compound, symmetry, case, functional, remark, result, experimental value
niobium oxide Nb2O5, "Pmmn, #59", -, HSE06@PBE, -, calculated lowest direct bandgap 4.830 eV, "Nb2O5 (orthorhombic, Pbam): band gap 3.5 eV"
GeSi3O8, "C2/m, #12", -, DFT (PBE), -, volume per atom 8.4 Å^3/atom, -
hafnium molybdenum nitride HfMoN2, "P-6, #174", +1% strain applied along the [0001] axis, WC, -, volume per atom 11.6 Å^3/atom, -
ilmenite-type LiNbO3, -, -, DFT (PBEsol), without LO-TO splitting, ω_max(Γ) 774 cm⁻¹, "highest zone-centre phonon 738 cm⁻¹ (powder, Raman scattering)"
Sr2GeMnO6, "P-3m1, #164", -, DFT (r2SCAN), not the ground state, calculated bandgap energy 2.43 eV, -
zinc-blende AlP, -, -, DFT (PBEsol), -, average high-frequency dielectric constant 8.335; direction-averaged n(0) 2.887; extraordinary minus ordinary refractive index 0.000, "electronic permittivity 7.54, refractive index 3 (zincblende, at 500 nm)"
KNaF2, R-3m, +4.5% shear strain between [11-20] and [0001], DFT (PBEsol), -, calculated bandgap energy 6.04 eV, -
ZrPtSi2, Pmn21, +2.4% biaxial strain in the (001) plane, MACE-MPA-0 (machine-learned potential), -, strain energy Es 12.75 meV/atom; mean in-plane stress σ∥ (positive = tensile) 5.231 GPa, -
Nb-Mn-Fe compound NbMnFe4, "P6_3mc, #186", -, DFT (PBE), -, net spin moment 1.51 Bohr magnetons per atom, -
Pb2HfSnO6, P4mm, -, HSE06@PBE, -, calculated bandgap energy 3.53 eV, -
tin nitride Sn3N4, "P31c, #159", -, TPSS, doubtful: it includes the strain energy of another functional's geometry, formation energy per atom 0.32 eV/atom, -
beryllium magnesium oxide Be3MgO4, "I-42m, #121", -, r2SCAN+rVV10, -, volume per atom 7.9 Å^3/atom, -
yttrium aluminum oxide YAlO3, "I4/mcm, #140", -, DFT (PBE), doubtful: it includes the strain energy of another functional's geometry, formation energy per atom -3.24 eV/atom, "YAlO3 (perovskite, Pnma): formation enthalpy -1813.4 kJ/mol, or -3.7589 eV/atom (298 K)"
Mn-Co-Sn compound Mn3Co3Sn2, "Amm2, #38", (001)-plane biaxial strain: -2%, DFT (PBE), -, cell parameter a 4.239 Å; unit-cell edge length b 5.424 Å; c lattice constant 9.417 Å; ρ_calc 8.882 g/cm3; mean nearest-neighbour (NN) spacing 2.524 Å; minimum first-shell distance around Co 2.459 Å, -
β-Ti, -, -, DFT (PBE), -, cell parameter a 3.249 Å; ρ_calc 4.637 g/cm3; mean nearest-neighbour (NN) spacing 2.813 Å, "a = 3.33 Å (β (bcc), high-temperature phase), density 4.35 g/cm³ (β, high-temperature phase, first solid formed on freezing)"
molybdenum tin selenide MoSn2Se6, "R-3, #148", -, rev-vdW-DF2, -, formation energy per atom -0.34 eV/atom, -